YHF2 (space group P4/mmm, No. 123)
functional: GGA-PBEsol
mass density: 2.683 g/cm^3
mean distance to the closest neighbouring atom: 2.142 Å
a-axis lattice constant: 4.314 Å
lattice parameter c: 4.255 Å
average distance from the Y site to its 6 nearest neighbors: 2.147 Å

ZrOTe (space group I-4m2, No. 119)
functional: GGA-PBEsol
mass density: 6.035 g/cm^3
mean distance to the closest neighbouring atom: 2.369 Å
a-axis lattice constant: 5.308 Å
lattice parameter c: 9.174 Å
average distance from the Te site to its 3 nearest neighbors: 2.733 Å

full-Heusler Ni2FeSi
functional: GGA-PBE
mass density: 7.412 g/cm^3
mean distance to the closest neighbouring atom: 2.447 Å
a-axis lattice constant: 5.651 Å
average distance from the Ni site to its 8 nearest neighbors: 2.447 Å
measured: a = 5.563 Å (X-ray diffraction)

AgLiTcCl6 (space group R3)
functional: rVV10
mass density: 3.557 g/cm^3
mean distance to the closest neighbouring atom: 2.416 Å
a-axis lattice constant: 6.294 Å
lattice parameter c: 17.37 Å
average distance from the Li site to its 3 nearest neighbors: 2.503 Å